Calculated properties

crystal	space group	case	method	remark	result	expt.
Cd4 Se2 Te5 Zn3	R3m, #160	-	DFT-HSE06	-	calculated widest gap near the Fermi level 1.181 eV; calculated gap between filled and empty levels 1.181 eV	-
KMnCl3	P21/m	neutral K vacancy, 30-atom cell	LDA+U	not the ground state	calculated widest gap near the Fermi level 3.231 eV; calculated gap between filled and empty levels 0.000 eV	-
ordered Cd0.25Zn0.75Se	P-4m2, #115	P on the Se site (PSe) (next to 4 Zn), 1 in 16	DFT-HSE06	-	calculated widest gap near the Fermi level 1.819 eV; calculated gap between filled and empty levels 0.000 eV	Cd0.25Zn0.75Se (alloy, F-43m): band gap = 2.46 eV (film, 15 K, photoluminescence)
nickel tantalate	P4_2/mnm, #136	Ga on the Ni site (GaNi), 1 in 4	HISS	-	calculated widest gap near the Fermi level 4.252 eV; calculated gap between filled and empty levels 0.000 eV; net spin moment of the cell 5 μB; largest spin moment on one atom 1.770 μB	-
Sr2ScSbO6	C2/m	neutral O vacancy (5-fold site), 30-atom cell	DFT-PBEsol	-	calculated widest gap near the Fermi level 2.625 eV; calculated gap between filled and empty levels 2.625 eV	-
B4PAs2Sb	Pmm2	neutral P interstitial, 64-atom cell	HSEsol	-	calculated widest gap near the Fermi level 0.817 eV; calculated gap between filled and empty levels 0.262 eV; net spin moment of the cell 1 μB; largest spin moment on one atom 0.102 μB	-
ordered Zr0.75Ti0.25O2	Fmm2, #42	Bi on the Zr site (BiZr) (4-fold site), 1 in 6	GW (G0W0@r2SCAN)	-	calculated widest gap near the Fermi level 2.751 eV; calculated gap between filled and empty levels 1.006 eV	-
Cu1 O6 W1 Zn2	P1, #1	neutral O vacancy (VO) (site 1 of 6), 30-atom cell	PBE0	doubtful: the result may owe much to the strain of another method's geometry	calculated widest gap near the Fermi level 1.373 eV; calculated gap between filled and empty levels 1.373 eV	-
Br7 Cl1 Li4 Mn2	P1, #1	close pair	HSEsol	-	calculated widest gap near the Fermi level 4.376 eV; calculated gap between filled and empty levels 4.376 eV; net spin moment of the cell 20 μB; largest spin moment on one atom 4.653 μB	-
InAl2BP4	C2	-	DFT-HSE06	-	calculated widest gap near the Fermi level 1.230 eV; calculated gap between filled and empty levels 1.230 eV	-
cubic perovskite strontium metasilicate	-	Ba on the Sr site (BaSr), 1 in 8	DFT-r2SCAN	-	calculated widest gap near the Fermi level 3.563 eV; calculated gap between filled and empty levels 3.563 eV	-
Cu3 Ga3 Se2 Te4	Cc, #9	Sb on the Se site (SbSe) (site 1 of 2), 1 in 4	DFT-HSE06	doubtful: the k-mesh, or the interpolation on it, may be too coarse	calculated widest gap near the Fermi level 0.807 eV	-
Cd4 Hg3 Se1 Te6	P1, #1	-	GW (G0W0@HSE06)	-	calculated widest gap near the Fermi level 0.613 eV; calculated gap between filled and empty levels 0.613 eV	-
ordered Cd0.5Zn0.5S	Pmm2, #25	neutral Cd vacancy (VCd) (site 2 of 2), 24-atom cell	DFT-r2SCAN	doubtful: the moment doesn't fit the electron count, so bands are partly filled on this k-mesh	calculated widest gap near the Fermi level 1.717 eV; calculated gap between filled and empty levels 0.000 eV	-
S1 Se2 Zn3	Cm, #8	-	EV93	-	calculated widest gap near the Fermi level 2.150 eV; calculated gap between filled and empty levels 2.150 eV	-
Ga2 In1 Se2 Te1	P1, #1	-	DFT (LDA)	-	calculated widest gap near the Fermi level 0.340 eV; calculated gap between filled and empty levels 0.340 eV	-
H2 S2 Sr1	P-3m1, #164	-	HSE06+D3(BJ)	-	calculated widest gap near the Fermi level 4.565 eV; calculated gap between filled and empty levels 4.565 eV	-
hexagonal lanthanum bromide	P6_3/m, #176	-	PBE0	-	calculated widest gap near the Fermi level 5.359 eV; calculated gap between filled and empty levels 5.359 eV	band gap = 5.3 eV
InAlAsSb	P3m1	-	CAM-B3LYP	-	calculated widest gap near the Fermi level 3.237 eV; calculated gap between filled and empty levels 3.237 eV	-
K2ZnF4	I4/mmm	neutral O interstitial, 35-atom cell	GW (G0W0@r2SCAN)	-	calculated widest gap near the Fermi level 8.233 eV; calculated gap between filled and empty levels 8.233 eV	-
rock-salt tin selenide	Fm-3m, #225	-	PBE0	doubtful	calculated widest gap near the Fermi level 0.372 eV; calculated gap between filled and empty levels 0.372 eV	SnSe (orthorhombic GeS type, Pnma): band gap = 0.9 eV
Al3 Ga1 Mg2 O8	R3m, #160	neutral Mg vacancy (VMg) (6-fold site), 56-atom cell	DFT-HSE06	-	calculated widest gap near the Fermi level 3.885 eV; calculated gap between filled and empty levels 1.153 eV; net spin moment of the cell 2 μB; largest spin moment on one atom 0.547 μB	-
InAl4P3Sb2	R3m	Sn substituting for In, 1 in 4	DFT-HSE06	-	calculated widest gap near the Fermi level 0.597 eV; calculated gap between filled and empty levels 0.000 eV	-
As1 Li2 S4 Tl1	I-42m, #121	Mg on the Li site (MgLi), 1 in 8	DFT-HSE06	-	calculated widest gap near the Fermi level 1.853 eV; calculated gap between filled and empty levels 0.000 eV	-
Ba2 La1 O6 Ru1	R-3, #148	neutral interstitial Co (Co_i), 30-atom cell	DFT-r2SCAN	not the ground state	calculated widest gap near the Fermi level 0.413 eV; calculated gap between filled and empty levels 0.000 eV	-
magnesium oxalate	P2_1/c, #14	neutral O vacancy (VO) (2-fold site), 28-atom cell	DFT-HSE06	doubtful	calculated widest gap near the Fermi level 3.418 eV	-
As1 In4 P2 Sb1	P-4m2, #115	-	DFT-HSE06	-	calculated widest gap near the Fermi level 0.518 eV; calculated gap between filled and empty levels 0.518 eV	-
Cd5 Mg2 S5 Se2	Cm, #8	neutral Mg vacancy (VMg) (next to 3 S and 1 Se), 28-atom cell	r2SCAN+D3(BJ)	doubtful: the moment doesn't fit the electron count, so bands are partly filled on this k-mesh	calculated widest gap near the Fermi level 1.284 eV; calculated gap between filled and empty levels 0.000 eV	-
Ag1 Br3 Mn1	C2/m, #12	-	TPSSh	-	calculated widest gap near the Fermi level 2.901 eV; calculated gap between filled and empty levels 2.901 eV; largest spin moment on one atom 4.515 μB	-
As1 Cs2 P1 Sr2	P4mm, #99	Si on the As site (SiAs), 12.5% Si	LC-ωPBE	-	calculated widest gap near the Fermi level 5.679 eV; calculated gap between filled and empty levels 5.679 eV; net spin moment of the cell 1 μB	-
In3Ga5As7Sb	P1	-	LC-ωPBE	-	calculated widest gap near the Fermi level 4.625 eV; calculated gap between filled and empty levels 4.625 eV	-
As1 K1 Li2	R-3m, #166	S on the As site (SAs), 1 in 16	DFT-PBEsol	-	calculated widest gap near the Fermi level 0.366 eV; calculated gap between filled and empty levels 0.000 eV	-